Simulation summary

Cd3Sn2Te5 (space group #12)
functional: r²SCAN
computed band-gap energy: 0.0 eV

Cs2PbClBr5 (space group #107)
functional: HISS+SOC
computed band-gap energy: 1.6 eV

SrPdMnGe2 (space group #22)
functional: optB86b-vdW
computed band-gap energy: 0.0 eV

SrHfIrAl (space group #216)
functional: BEEF-vdW
computed band-gap energy: 0.7 eV

antiperovskite La3InN (space group Pm-3m)
functional: DFT-LDA
computed band-gap energy: 0.0 eV

BaAgGaSn2 (space group #107)
functional: HSE
computed band-gap energy: 0.0 eV

InAl3P2SbAs (space group Amm2), at 1.5 GPa
functional: GGA-PBEsol
computed band-gap energy: 0.0 eV

Ir3Al5 (space group #10), in the unit cell of Ag3Al5
functional: HSE
computed band-gap energy: 0.0 eV

ordered Bi2Te2Se0.5S0.5 (space group #10)
functional: DFT-LDA
computed band-gap energy: 0.2 eV

Ba3Ti2O7 (space group Fmm2), -2.25% uniaxial strain along [010]
functional: HSE
computed band-gap energy: 4.0 eV

MgYNO (space group #123)
functional: HSE12s
computed band-gap energy: 2.3 eV

La3Zn3SiGe2 (space group #155)
functional: HSE
computed band-gap energy: 0.0 eV

ordered In0.6Al0.4P0.6As0.4 (space group #44), biaxially strained by -1% in the (001) plane
functional: r2SCANh
computed band-gap energy: 1.8 eV

PbHg4S4Se (space group R3m)
functional: TPSSh
computed band-gap energy: 0.7 eV

CaTlSbBr5Cl (space group #1)
functional: HSE
computed band-gap energy: 3.4 eV

ordered Ba0.25Sr0.75Te (space group #65)
functional: r²SCAN
computed band-gap energy: 2.1 eV

InB4NAs4 (space group #160)
functional: GFN1-xTB (tight binding)
computed band-gap energy: 0.5 eV

NiCuIn4 (space group #123), under 6 GPa pressure
functional: r2SCAN+SOC
computed band-gap energy: 0.0 eV

Zn3S2Te (space group #156)
functional: HSEsol
computed band-gap energy: 1.1 eV

ZrSn2O6 (space group #162)
functional: revPBE0
computed band-gap energy: 5.8 eV

scheelite-type LuVO4, +3% shear deformation between [100] and [001]
functional: DD-RSH-CAM+SOC
computed band-gap energy: 5.5 eV
experiment: unstrained LuVO4 (I41/amd): band gap = 3.87 eV (luminescence excitation spectra)

PdTeO4 (space group C2/c)
functional: MGGAC
computed band-gap energy: 1.2 eV

NaMnSb (space group #129), -0.5% uniaxial deformation along [100]
functional: HSE
computed band-gap energy: 1.7 eV

Mg4IrCu (space group #97), under 7.5 GPa pressure
functional: HSE
computed band-gap energy: 0.0 eV